Computed values

Ni2YF7 (#19) by r2SCAN+U => largest atomic magnetic moment 1.75 Bohr magnetons, μ_0M_s 0.00 T, energy by which FM order is favored over the best competing order -9 meV per magnetic atom
Bi5SnMn2La (#11) by r2SCAN+rVV10 (remark: the magnetic order is undecided) => largest atomic magnetic moment 3.88 Bohr magnetons, μ_0M_s 0.00 T, unsigned degree of spin polarisation at EF 0.00 %, energy by which FM order is favored over the best competing order -108 meV per magnetic atom
V4HfO6 (#5) by r2SCAN+U => largest atomic magnetic moment 2.13 Bohr magnetons, μ_0M_s 0.00 T, energy by which FM order is favored over the best competing order -269 meV per magnetic atom
Co5SiP2 (#143) by r2SCAN+rVV10 (remark: the magnetic order is undecided) => largest atomic magnetic moment 0.74 Bohr magnetons, μ_0M_s 0.06 T, unsigned degree of spin polarisation at EF 4 %
ZnNiSb2S5 (Pm) by r2SCAN+rVV10 => largest atomic magnetic moment 1.21 Bohr magnetons, μ_0M_s 0.00 T, energy by which FM order is favored over the best competing order -82 meV per magnetic atom
Ru3Sr2O9 (#197) by r2SCAN meta-GGA => largest atomic magnetic moment 0.77 Bohr magnetons, μ_0M_s 0.00 T, unsigned degree of spin polarisation at EF 0.00 %, energy by which FM order is favored over the best competing order -67 meV per magnetic atom
Fe3ErN4 (#62) by r2SCAN meta-GGA (remark: 4f moments left out) => largest atomic magnetic moment 3.31 Bohr magnetons, μ_0M_s 0.00 T
In2CuGe2N5 (#47) by r2SCAN meta-GGA (remark: the magnetic order is undecided) => largest atomic magnetic moment 0.23 Bohr magnetons, μ_0M_s 0.00 T, unsigned degree of spin polarisation at EF 0.00 %, energy by which FM order is favored over the best competing order -2 meV per magnetic atom
Sc4N (#10) by r2SCAN meta-GGA (remark: the magnetic order is undecided) => largest atomic magnetic moment 0.46 Bohr magnetons, μ_0M_s 0.18 T, unsigned degree of spin polarisation at EF 9 %, energy by which FM order is favored over the best competing order 0.0 meV per magnetic atom
BiAu7Cr (#12) by r2SCAN meta-GGA (remark: the magnetic order is undecided) => largest atomic magnetic moment 3.80 Bohr magnetons, energy by which FM order is favored over the best competing order -56 meV per magnetic atom
CuSr4O5 (#71) by r2SCAN meta-GGA => largest atomic magnetic moment 0.47 Bohr magnetons, μ_0M_s 0.00 T, energy by which FM order is favored over the best competing order -82 meV per magnetic atom
Cu3FeRh4O9 (R3m) by r2SCAN+U (remark: the magnetic order is undecided) => largest atomic magnetic moment 3.64 Bohr magnetons, μ_0M_s 0.00 T
Co2Fe2B (#129) by r2SCAN meta-GGA => largest atomic magnetic moment 2.93 Bohr magnetons, μ_0M_s 1.77 T, unsigned degree of spin polarisation at EF 39 %, energy by which FM order is favored over the best competing order 6 meV per magnetic atom [measured: Co2Fe2B (amorphous): saturation magnetisation = 1.499 T]
Cr2La2B3 (#2) by r2SCAN meta-GGA => largest atomic magnetic moment 1.47 Bohr magnetons, μ_0M_s 0.02 T, unsigned degree of spin polarisation at EF 4 %, energy by which FM order is favored over the best competing order -28 meV per magnetic atom
AlMn2Li (#216) by r2SCAN meta-GGA => largest atomic magnetic moment 3.73 Bohr magnetons, μ_0M_s 0.03 T, unsigned degree of spin polarisation at EF 17 %, energy by which FM order is favored over the best competing order -399 meV per magnetic atom
Ge3MoN3 (#194) by r2SCAN meta-GGA => largest atomic magnetic moment 0.43 Bohr magnetons, μ_0M_s 0.00 T, unsigned degree of spin polarisation at EF 0.00 %, energy by which FM order is favored over the best competing order -5 meV per magnetic atom
Mo2BO3F3 (#155) by r2SCAN meta-GGA => largest atomic magnetic moment 1.67 Bohr magnetons, μ_0M_s 0.00 T, energy by which FM order is favored over the best competing order -54 meV per magnetic atom
CrBiBPTe6 (#4) by r2SCAN+rVV10 (remark: the magnetic order is undecided) => largest atomic magnetic moment 3.29 Bohr magnetons, μ_0M_s 0.13 T, unsigned degree of spin polarisation at EF 18 %, energy by which FM order is favored over the best competing order 0.0 meV per magnetic atom
Nb2SeS2 (#182) by r2SCAN+rVV10 => largest atomic magnetic moment 1.09 Bohr magnetons, μ_0M_s 0.00 T, energy by which FM order is favored over the best competing order -19 meV per magnetic atom
VRhS4 (#62) by r2SCAN+rVV10 => largest atomic magnetic moment 1.66 Bohr magnetons, μ_0M_s 0.23 T, energy by which FM order is favored over the best competing order 6 meV per magnetic atom
WTiO4 (#10) by r2SCAN+U => largest atomic magnetic moment 0.86 Bohr magnetons, μ_0M_s 0.00 T, energy by which FM order is favored over the best competing order -90 meV per magnetic atom
AgCoSe2O6 (#14) by HSE06 hybrid DFT => largest atomic magnetic moment 3.09 Bohr magnetons, μ_0M_s 0.35 T
V2SiO4 (#62) by r2SCAN meta-GGA (remark: the magnetic order is undecided) => largest atomic magnetic moment 2.24 Bohr magnetons, μ_0M_s 0.00 T, energy by which FM order is favored over the best competing order -92 meV per magnetic atom
Fe2ZnGeN4 (#166) by r2SCAN meta-GGA => largest atomic magnetic moment 3.21 Bohr magnetons, μ_0M_s 0.00 T, energy by which FM order is favored over the best competing order -544 meV per magnetic atom
Mn2WB2 (#38) by r2SCAN meta-GGA => largest atomic magnetic moment 2.61 Bohr magnetons, μ_0M_s 0.00 T, unsigned degree of spin polarisation at EF 0.00 %, energy by which FM order is favored over the best competing order -30 meV per magnetic atom
Mn12Ho (#119) by r2SCAN meta-GGA (remark: 4f moments left out; the magnetic order is undecided) => largest atomic magnetic moment 3.78 Bohr magnetons, μ_0M_s 0.00 T, unsigned degree of spin polarisation at EF 0.00 %
PtNi (#166) by r2SCAN meta-GGA => largest atomic magnetic moment 1.02 Bohr magnetons, μ_0M_s 0.50 T, unsigned degree of spin polarisation at EF 41 %, energy by which FM order is favored over the best competing order 115 meV per magnetic atom [measured: Ni0.5Pt0.5 (alloy, Fm-3m): ordered moment = 0.28 μB (for Ni, magnetic diffuse neutron scattering), saturation moment per atom = 0.22 μB (average moment per atom)]
TaY2Te5 (#194) by r2SCAN+rVV10 (remark: the magnetic order is undecided) => largest atomic magnetic moment 0.78 Bohr magnetons, μ_0M_s 0.05 T, unsigned degree of spin polarisation at EF 97 %, energy by which FM order is favored over the best competing order 0.0 meV per magnetic atom
CuFeNaAsTe (#156) by r2SCAN meta-GGA => largest atomic magnetic moment 3.28 Bohr magnetons, μ_0M_s 0.00 T, energy by which FM order is favored over the best competing order -297 meV per magnetic atom
SrTiO (P2/c) by r2SCAN meta-GGA => largest atomic magnetic moment 0.68 Bohr magnetons, μ_0M_s 0.00 T, unsigned degree of spin polarisation at EF 0.00 %, energy by which FM order is favored over the best competing order -18 meV per magnetic atom
NiTe2O5 (#62) by r2SCAN+U => largest atomic magnetic moment 1.70 Bohr magnetons, μ_0M_s 0.00 T, energy by which FM order is favored over the best competing order -4 meV per magnetic atom
Al2FeNiS5 (#62) by r2SCAN+rVV10 => largest atomic magnetic moment 3.34 Bohr magnetons, μ_0M_s 0.00 T, energy by which FM order is favored over the best competing order -122 meV per magnetic atom